Simulation summary

manganese ruthenium platinum nitride Mn6RuPtN2 in P4/mmm by LAK -> density of states N(E) averaged over approximately EF ± 0.2 eV 0.703 states/eV per atom, spin polarization near the Fermi level 23.47 %, maximum local spin moment 3.565 Bohr magnetons
Mn2PI in P-6m2 by r²SCAN (remark: not the ground state) -> density of states N(E) averaged over approximately EF ± 0.2 eV 0.484 states/eV per atom, mean Fermi speed 3.577 10⁵ m/s, spin polarization near the Fermi level 10.59 %, maximum local spin moment 3.912 Bohr magnetons
wüstite (FeO), uniaxially strained by +1.5% along [111] by r²SCAN -> density of states N(E) averaged over approximately EF ± 0.2 eV 0.592 states/eV per atom, mean Fermi speed 3.234 10⁵ m/s, spin polarization near the Fermi level -99.96 %, maximum local spin moment 3.676 Bohr magnetons [expt.: FeO (Fm-3m): ordered moment = 4.03 μB (for Fe, for the composition Fe₀.₉₉O, at 8 K, by neutron diffraction, on a powder)]
cubic SrRuO3 in Pm-3m by WC -> density of states N(E) averaged over approximately EF ± 0.2 eV 0.583 states/eV per atom, spin polarization near the Fermi level 9.05 %
vanadium oxide V2O5 in I4/mmm, constrained to the Ta2O5 lattice by rev-vdW-DF2 -> density of states N(E) averaged over approximately EF ± 0.2 eV 0.419 states/eV per atom
ZrSiC2 in P4/mmm by PW91 -> density of states N(E) averaged over approximately EF ± 0.2 eV 0.220 states/eV per atom, mean Fermi speed 6.802 10⁵ m/s
Ni in Fm-3m by GGA-PBE -> density of states N(E) averaged over approximately EF ± 0.2 eV 1.532 states/eV per atom, mean Fermi speed 3.041 10⁵ m/s, spin polarization near the Fermi level -78.72 %, maximum local spin moment 0.664 Bohr magnetons, elastic constant C12 173.2 GPa [expt.: ordered moment = 0.6 μB (for Ni, reduced to saturation at 0 K), C12 = 147 GPa (cubic, single crystal, 298 K)]
barium chromium antimonide BaCrSb2 in I4/mmm by DFT-LDA -> density of states N(E) averaged over approximately EF ± 0.2 eV 0.755 states/eV per atom, maximum local spin moment 2.885 Bohr magnetons
tin zinc telluride SnZnTe2 in P4/mmm by DFT-LDA -> density of states N(E) averaged over approximately EF ± 0.2 eV 0.640 states/eV per atom, mean Fermi speed 7.191 10⁵ m/s
intermetallic W4CoAg in R-3m, constrained to the W4CoCu lattice by DFT-LDA -> density of states N(E) averaged over approximately EF ± 0.2 eV 1.232 states/eV per atom, maximum local spin moment 0.000 Bohr magnetons
ordered Sn0.5Si1.5GeC in Pm, at p = 10 GPa by rev-vdW-DF2 -> density of states N(E) averaged over approximately EF ± 0.2 eV 0.225 states/eV per atom
intermetallic VMo4 in Fmmm, uniaxially strained by -1.5% along [100] by vdW-DF-cx -> density of states N(E) averaged over approximately EF ± 0.2 eV 0.564 states/eV per atom
Ti3AlC in Pm-3m by GGA-PBEsol -> density of states N(E) averaged over approximately EF ± 0.2 eV 0.577 states/eV per atom
hafnium tantalum carbide HfTaC in R3m by RPBE -> density of states N(E) averaged over approximately EF ± 0.2 eV 0.630 states/eV per atom, mean Fermi speed 4.036 10⁵ m/s
cobalt zirconium silicide Co2ZrSi2 in I4/mmm, [100]–[001] shear strain: +2.25% by GGA-PBE -> density of states N(E) averaged over approximately EF ± 0.2 eV 0.525 states/eV per atom, energy difference ΔE with respect to the unstrained lattice 2.507 meV per atom, τ 2.632 GPa
MgInGe in F-43m by DFT-LDA -> density of states N(E) averaged over approximately EF ± 0.2 eV 0.594 states/eV per atom, mean Fermi speed 8.196 10⁵ m/s, elastic constant C11 50.04 GPa, elastic constant C12 49.69 GPa, elastic constant C44 -16.65 GPa
hcp Cu by GGA-PBEsol -> density of states N(E) averaged over approximately EF ± 0.2 eV 0.324 states/eV per atom, mean Fermi speed 9.692 10⁵ m/s
intermetallic Li2CdPd in Fm-3m, constrained to the Li2CdPb lattice by GGA-PBE -> density of states N(E) averaged over approximately EF ± 0.2 eV 0.334 states/eV per atom, mean Fermi speed 8.490 10⁵ m/s
HfN in P63/mmc by GGA-PBE -> density of states N(E) averaged over approximately EF ± 0.2 eV 0.271 states/eV per atom, mean Fermi speed 5.140 10⁵ m/s, total energy with respect to the NaCl-type structure 25.23 meV per atom
intermetallic NiPt in R-3m by WC -> density of states N(E) averaged over approximately EF ± 0.2 eV 1.488 states/eV per atom, mean Fermi speed 3.329 10⁵ m/s, spin polarization near the Fermi level -60.76 %, maximum local spin moment 0.756 Bohr magnetons [expt.: Ni0.5Pt0.5 (alloy, Fm-3m): ordered moment = 0.28 μB (for Ni, magnetic diffuse neutron scattering)]
Mo2IrCo in P3m1 by r²SCAN (remark: doubtful: the average over energy may be far from the value at the Fermi level itself, and can even change the other way) -> density of states N(E) averaged over approximately EF ± 0.2 eV 0.813 states/eV per atom
Sn4SiC3 in Pmm2 by GGA-PBE (remark: doubtful) -> density of states N(E) averaged over approximately EF ± 0.2 eV 0.355 states/eV per atom
intermetallic Ag2NiSn in Fm-3m by GGA-PBE -> density of states N(E) averaged over approximately EF ± 0.2 eV 0.540 states/eV per atom, mean Fermi speed 5.986 10⁵ m/s
intermetallic AuCu3Sn4 in P2/m by revTPSS (remark: doubtful: the k-mesh, or the interpolation on it, may be too coarse) -> density of states N(E) averaged over approximately EF ± 0.2 eV 0.319 states/eV per atom
β-Bi2Pd, uniaxially strained by -3.6% along [110], zero transverse strain by LDA (VWN) -> density of states N(E) averaged over approximately EF ± 0.2 eV 0.390 states/eV per atom, mean Fermi speed 9.229 10⁵ m/s
ordered Ba0.5Ca0.5RuO3 in Imm2, constrained to the BaSrRu2O6 lattice by GGA-PBE -> density of states N(E) averaged over approximately EF ± 0.2 eV 0.392 states/eV per atom, spin polarization near the Fermi level -62.85 %, maximum local spin moment 1.076 Bohr magnetons
intermetallic MnFeGa2 in P4/mmm by GGA-PBEsol -> density of states N(E) averaged over approximately EF ± 0.2 eV 0.857 states/eV per atom, mean Fermi speed 2.747 10⁵ m/s, spin polarization near the Fermi level -65.77 %, maximum local spin moment 2.332 Bohr magnetons
scandium mercury aluminum carbide Sc6HgAlC2 in P4/mmm, -1.5% biaxial strain parallel to (001) by DFT-LDA -> density of states N(E) averaged over approximately EF ± 0.2 eV 0.707 states/eV per atom
ordered LaMg1.5Cd2.5 in Amm2 by MS2 -> density of states N(E) averaged over approximately EF ± 0.2 eV 0.668 states/eV per atom
C15 ZrFe2 in Fd-3m by DFT-LDA -> density of states N(E) averaged over approximately EF ± 0.2 eV 1.364 states/eV per atom, spin polarization near the Fermi level -17.01 %, maximum local spin moment 1.377 Bohr magnetons [expt.: ordered moment = 2.11 μB (single crystal, for Fe, 4.2 K, polarized and unpolarized neutron diffraction)]
hafnium titanium molybdenum silicide Hf2TiMoSi4 in Pmmm, at p = 8 GPa by DFT-LDA -> density of states N(E) averaged over approximately EF ± 0.2 eV 0.620 states/eV per atom
NaP in P4/mmm by LDA+SOC -> density of states N(E) averaged over approximately EF ± 0.2 eV 0.268 states/eV per atom, mean Fermi speed 10.91 10⁵ m/s